Ge2Pb5Sn (R3m) | SevenNet-l3i5 (machine-learned potential) (remark: doubtful: it relaxed to a cell whose proportions differ from the given one's by over 8%) | ΔHf: 0.19 eV/atom
BiTe2Tl (R3m) | PBEsol | calculated minimum direct band gap: 0.353 eV
α-C2SiTi3 | HSE06 | volume: 11.8 Å³ per atom [measured: volume = 11.96 Å³/atom (diffraction)]
Ag2Ca (C2/m) | HSE06 | volume: 23.9 Å³ per atom [measured: Ag2Ca (Imma): volume = 23.05 Å³/atom (diffraction)]
Cu2GaZr (Fm-3m) | MS-PBEl | calculated energy gap: 0.00 eV
AlGaSe4Sr (P4/nbm) | Hartree-Fock | G_VRH: 16.79 GPa | Young's modulus E in the Hill approximation: 41.89 GPa | stiffness matrix element C11: 37.85 GPa | stiffness matrix element C12: 20.50 GPa | stiffness matrix element C13: 11.87 GPa
CaY2SnO6 (R3) | optB86b-vdW | electron effective mass m*: 0.48 mₑ
BaCaGe2O6 (Fm-3m) | HSE06 | volume: 11.2 Å³ per atom
CuInSe2 (P3m1) | r²SCAN (remark: without LO-TO splitting) | ω_max(Γ): 231 cm^-1 [measured: CuInSe2 (I-42d): highest zone-centre phonon = 212 cm⁻¹ (unpolarised far-infrared reflectivity)]
Cu2GaBTe3Se (P1) | r²SCANh (remark: doubtful: it includes the strain energy of another functional's geometry) | mixing energy relative to Cu2GaBSe4 and Cu2GaBTe4 in the I-4 structure: 14.76 meV/atom
Al3Ga2Se8 (C2/m) | HSE06 | calculated energy gap: 0.00 eV
Ce2Ru2Zn (Immm), on the lattice of La2Ru2Zn | r²SCAN (remark: without LO-TO splitting) | ω_max(Γ): 218 cm^-1
In3P3S3Tl2 (Pm) | PBEsol | volume: 26.9 Å³ per atom
LaNRh2Si2 (I4/mmm), +1.5% biaxial strain in the (100) plane | r²SCAN | lowest optical-branch frequency at the BZ center (negative for an imaginary mode): 103.2 cm^-1
HgMg2Se4Zn (I-42m) | LDA | θD from elastic constants: 194.5 K
CdZn3S3Te (P3m1), -0.75% uniaxial strain along [1-100] | PBEsol | E_strained − E_unstrained: 0.278 meV/atom | uniaxial stress (tension positive): -0.523 GPa
c-Na3S4Sb | r²SCAN-L | volume: 22.8 Å³ per atom [measured: Na3S4Sb (P-421c): volume = 23.39 Å³/atom (diffraction)]
BaCa2PSb (P4mm) | WC (remark: doubtful: it includes the strain energy of another functional's geometry) | ΔHf: -1.04 eV/atom
As3Hf2Mg2P (Pm) | PET-OMat-S (machine-learned potential) | incompressibility: 81 GPa
IrGaGe (F-43m) | HSE06 (remark: without LO-TO splitting) | ω_max(Γ): 179 cm^-1
InO2SeZr4 (P-6m2) | LDA | volume: 16.0 Å³ per atom
Cl2Mg2S (P-3m1) | PET-OMAD-S+D3(BJ) (machine-learned potential) | G_VRH: 22.06 GPa | Young's modulus E in the Hill approximation: 55.43 GPa | stiffness matrix element C11: 103.8 GPa | stiffness matrix element C12: 26.65 GPa | stiffness matrix element C13: 15.88 GPa | stiffness matrix element C33: 46.31 GPa
As2CaMn2 (P-3m1), +3% biaxial strain in the (0001) plane, other dimensions held | HSE06 (remark: not the ground state; doubtful) | calculated energy gap: 0.39 eV
CoGa2 (P4/mmm) | HSE06 (remark: doubtful: it includes the strain energy of another functional's geometry) | ΔHf: -0.10 eV/atom
Ge4Se2STe (Cmmm) | LDA (remark: without LO-TO splitting) | ω_max(Γ): 188 cm^-1
Fe6GeZn (P4/mmm) | HSE06 (remark: doubtful: it relaxed to a cell whose proportions differ from the given one's by over 8%; without LO-TO splitting) | ω_max(Γ): 282 cm^-1
La2N2Zn (I4/mmm), on the lattice of MgLa2N2 | SOGGA | density of states within about 0.2 eV of the Fermi energy: 0.299 states/eV per atom
B6TaTi2 (P6/mmm) | r²SCAN-L | ΔHf: -0.93 eV/atom
Cd2Mg2S3Se (P1) | r²SCAN | static k value: 9.0
VAg (P4/nmm) | HSE06 | volume: 15.3 Å³ per atom
ZrSe2 (R3m), on the lattice of MoSe2 | r²SCAN+D3(BJ) | mean nearest-neighbor separation: 2.612 Å | average nearest-neighbor distance at the 6-coordinate Zr site: 2.614 Å
SSe3SnZn2 (Cm) | PBEsol+U | calculated energy gap: 1.31 eV